AlGaSe2Te (space group R3m) by vdW-DF-C09 => D(E) averaged from about 0.2 eV below to about 0.2 eV above EF 0.244 states/eV per atom
InAl2Sb3 (space group P3m1), +1% uniaxial strain parallel to [1-100] by PBE => strain energy per atom 0.667 meV/atom, uniaxial stress (tension positive) 0.667 GPa
cubic perovskite BaTiO3 by r2SCAN => calculated smallest valence-to-conduction band gap at the same k-point 2.284 eV; vs experiment: band gap = 3.41 eV (thermal gap from high-temperature equilibrium conductivity (above 600 C), conductivity minimum vs PO2)
W3MoFe8 (space group P3m1), under biaxial strain of +2% in the (10-10) plane, other dimensions fixed by PBE (remark: doubtful) => average nearest-neighbor distance ⟨dNN⟩ 2.462 Å, min. Fe–1NN distance 2.289 Å, longest Fe–neighbour distance in the first coordination sphere 2.433 Å
Mg2SiO4 (space group Fd-3m) by PBEsol => effective mass of electrons 0.38 m₀
Zn3P2 (space group Ia-3) by PBE (remark: doubtful: the gap is so narrow that the bands may be inverted) => directional harmonic mean hole mass ⟨1/mh*⟩⁻¹ 0.200 m₀
Ca2Pd2Ge (space group Fdd2), +1% (100) biaxial strain by PBEsol => longest Ge–neighbour distance in the first coordination sphere 2.517 Å, strain perpendicular to the (100) plane -0.981 %
beta-Sn3N4 by MACE-MPA-0 (machine-learned potential) (remark: without LO-TO splitting) => ω_max(Γ) 705 1/cm
SiC (space group R-3m) by LDA => calculated bandgap energy 0.43 eV; vs experiment: SiC (4H, P63mc): band gap = 3.26 eV (indirect)
WTiO4 (space group I-4m2) by PBE => bulk modulus K 177 GPa
BaPd2PAs (space group P4/mmm), under biaxial strain of +3% in the (001) plane, other dimensions fixed by LDA => calculated bandgap energy 0.00 eV
SnGe5 (space group P3m1) by PBE => average volume per atom 25.9 Å³/atom
pre-perovskite PbTiO3 (space group I4/m), -1% uniaxial strain parallel to [110] by PBE => directional harmonic mean hole mass ⟨1/mh*⟩⁻¹ 1.230 m₀, strain energy per atom 0.486 meV/atom, uniaxial stress (tension positive) -0.760 GPa
W2MoSi6 (space group C222), -2% (001) biaxial strain by PBEsol => average volume per atom 13.0 Å³/atom
InAl3P4 (space group Pm), pressurized to 0.5 GPa by PET-MAD-S 1.6 (machine-learned potential) => average volume per atom 21.6 Å³/atom
MoPd2NiGe2 (space group P-4m2), -1.6% biaxial strain in the (100) plane by MACE-MPA-0 (machine-learned potential) => strain energy per atom 2.916 meV/atom, average in-plane normal stress (+ tensile, − compressive) -2.060 GPa
Rh (space group Fm-3m) by CHGNet 0.3.0 (machine-learned potential) => isotropic aggregate VP 5.001 km s⁻¹, aggregate shear-wave velocity VS 2.154 km s⁻¹, θD from elastic constants 299.0 K; vs experiment: longitudinal speed of sound = 6.194 km/s (298 K), transverse speed of sound = 3465 m/s (polycrystal, 293 K), Debye temperature = 480 K (compiled low-temperature limit)
Mg3Cu3Sb4 (space group P-43m) by PET-OMAD-S (machine-learned potential) => bulk modulus K 56 GPa
Ti2CSn MAX phase, +0.75% shear deformation between [11-20] and [1-100] by PBEsol (remark: doubtful: the k-mesh, or the interpolation on it, may be too coarse) => D(E) averaged from about 0.2 eV below to about 0.2 eV above EF 0.471 states/eV per atom
orthorhombic GeS (space group Pnma) by r²SCAN+rVV10 => a-axis lattice constant 10.61 Å, b-axis lattice constant 3.608 Å, cell parameter along the c axis 4.425 Å, mass per unit volume 4.107 g/cm3, average nearest-neighbor distance ⟨dNN⟩ 2.424 Å; vs experiment: a = 10.44, b = 3.65, c = 4.3 Å (diffraction, on the paper's own axes), density = 4.24 g/cm³ (single crystal, 298 K)
InB3N4 (space group P-43m) by LDA => second-order elastic constant C44 171.9 GPa, Hill-averaged Poisson ratio 0.271, empirical Vickers hardness estimate 23.85 GPa, isotropic aggregate VP 9.657 km s⁻¹, aggregate shear-wave velocity VS 5.415 km s⁻¹, θD from elastic constants 903.4 K
HfTi2NbN4 (space group Pmm2) by LDA => D(E) averaged from about 0.2 eV below to about 0.2 eV above EF 0.399 states/eV per atom
Ba2MnVO6 (space group Pmm2) by r2SCAN => D(E) averaged from about 0.2 eV below to about 0.2 eV above EF 0.141 states/eV per atom, spin polarisation in the vicinity of the Fermi level 88.90 %, largest local magnetic moment (spin contribution) 3.121 Bohr magnetons
SnSi4C5 (space group I-4) by GFN1-xTB (tight binding) => lowest Γ-point phonon frequency excluding acoustic modes (imaginary reported as negative) 185.4 1/cm
BaSrZrTiO6 (space group Pmmm) by PBE => longest Ti–neighbour distance in the first coordination sphere 2.060 Å
Lu2CoIn3 (space group P6_3/mmc), +2.4% uniaxial strain parallel to [0001] by PBEsol => mean ε_trans -0.558 %
Ca3Co3In (space group Pm) by PBE => ΔEf 0.07 eV/atom
HfZrTi2S8 (space group Cmm2), +1% (001) biaxial strain by PBE => longest S–neighbour distance in the first coordination sphere 2.624 Å, strain perpendicular to the (001) plane -0.748 %
Zn2As2O7 (space group C2/m) by PBEsol => directional harmonic mean hole mass ⟨1/mh*⟩⁻¹ 1.878 m₀
beta-quartz GeO2, pressurized to 4 GPa by PBE0@PBE => calculated smallest valence-to-conduction band gap at the same k-point 6.274 eV; vs experiment: GeO2 (rutile, P42/mnm) at ambient pressure: band gap = 4.68 eV
Ga3P2As (space group Cc), -1% biaxial strain in the (001) plane by PET-OMat-S (machine-learned potential) => average volume per atom 21.4 Å³/atom
Zn5S2Se2Te (space group R3m), +0.8% (0001) biaxial strain by Stillinger-Weber (force field) => strain energy per atom 1.605 meV/atom, average in-plane normal stress (+ tensile, − compressive) 1.388 GPa